Calculated properties

Crystal, Symmetry, Case, Theory, Remark, Result, expt.
beryllium cadmium zinc telluride (BeCdZn2Te4), No. 160, -, PBEsol, doubtful, mean high-frequency relative permittivity 8.663; long-wavelength refractive index n_∞ averaged over polarisation directions 2.943, -
NbRuRhCu, Pmmm, -, r²SCAN, without LO-TO splitting, ω_max(Γ) 231 cm^-1, -
In3Al3P2As4, P3m1, -, MACE-MPA-0 (machine-learned potential), -, G_H 27.71 GPa; aggregate Young's modulus Y (VRH) 73.20 GPa; C11 113.5 GPa; C12 49.68 GPa; C13 40.47 GPa; C33 124.7 GPa, -
Mo-Ir-Rh-Al compound Mo3IrRhAl3, No. 156, -, PBEsol, "doubtful: the average over energy may be far from the value at the Fermi level itself, and can even change the other way", mean density of states in a window of roughly ±0.2 eV centred on E_F 0.515 states/eV per atom, -
stannite Cu2ZnSiTe4, I-42m, -1.2% biaxial strain in the (100) plane, HISS+SOC, -, mean atomic volume 26.3 A^3/atom, -
Mg3AsBr3, No. 6, -, PET-OMAD-S+D3(BJ) (machine-learned potential), doubtful: it relaxed to a cell whose proportions differ from the given one's by over 8%, min. optical phonon freq. at Γ (imag. as negative) 34.12 cm^-1, -
ZnPbHg2SeTe3, No. 25, -, SCAN, doubtful: it includes the strain energy of another functional's geometry, ΔE_f -0.24 eV atom⁻¹, -
Al-Hf-Zn compound Al2HfZn3, No. 123, -, r²SCAN, -, "mean density of states in a window of roughly ±0.2 eV centred on E_F 0.370 states/eV per atom; Drude plasma energy ħω_p averaged over directions 6.389 eV; intraband plasma energy for polarisation parallel to the basal plane 7.595 eV; bare c-axis plasma frequency ω_p,c 2.659 eV; mean ρ_0 × λ over crystal directions 11.86 10⁻¹⁶ Ω m²; product of resistivity and electron mean free path in the ab plane 8.645 10⁻¹⁶ Ω m²", -
MgLaAg2, R-3m, -, HSE06, -, K_0 52 GPa, -
Ca-Pt-Au-Al compound Ca2Pt3Au3Al4, No. 65, -, r²SCAN+D3(BJ)-ATM, -, ΔE_f -0.82 eV atom⁻¹, -
calcium aluminum nitride (Ca3AlN3), No. 123, -, PBEsol, -, mean atomic volume 15.8 A^3/atom, -
scandium gallium nitride (Sc4GaN5), No. 71, -, r²SCAN, without LO-TO splitting, ω_max(Γ) 676 cm^-1, -
tin zinc selenide (SnZnSe2), No. 160, at 4 GPa, LDA, without LO-TO splitting, ω_max(Γ) 261 cm^-1, -
Hf2TiGeO8, No. 21, on the lattice of Hf2SnGeO8, HSE06, -, calculated minimum direct band gap 4.466 eV, -
La2Au4ZnGaIn2, No. 21, -, MACE-MPA-0 (machine-learned potential), -, min. optical phonon freq. at Γ (imag. as negative) 31.42 cm^-1, -
Zr-Cu compound ZrCu3, No. 194, -, r²SCAN-L, -, mean atomic volume 14.7 A^3/atom, -
TiRhSn, P63/mmc, -, r²SCAN, -, ΔE_f -0.63 eV atom⁻¹, -
Sc3GeSe2, No. 71, +1.5% uniaxial strain along [100], HSE06, -, calculated electronic band gap 0.00 eV, -
Ba2H3I, P-3m1, -, r²SCAN, -, ΔE_f -1.10 eV atom⁻¹, -
MoWSe4, P-6m2, -, PBEsol+SOC, -, calculated electronic band gap 0.80 eV, "Mo0.5W0.5Se2 (monolayer, P63/mmc): optical gap 1.65 eV (monolayer, 12 K, photoluminescence)"
Rh-Pt compound RhPt3, No. 221, -, TM, -, mean density of states in a window of roughly ±0.2 eV centred on E_F 1.780 states/eV per atom, -
CaZrCu2, P4/mmm, -, SevenNet-l3i5 (machine-learned potential), -, ΔE_f -0.05 eV atom⁻¹, -
titanium tin platinum selenide (TiSnPtSe6), No. 149, -, r²SCAN+rVV10+SOC, doubtful: the gap is so narrow that the bands may be inverted, electron band mass 0.95 mₑ, -
Zr-Ru-In compound Zr2RuIn, No. 123, at 8 GPa, TM, -, mean density of states in a window of roughly ±0.2 eV centred on E_F 0.763 states/eV per atom; Fermi velocity averaged over the Fermi surface 2.877 10⁵ m/s, -